| compound | functional | volume [Å³ per atom] | experiment |
|---|---|---|---|
| rhombohedral WS₂ | r2SCAN+D3(BJ) | 18.0 | volume 17.74 Å³/atom (diffraction) |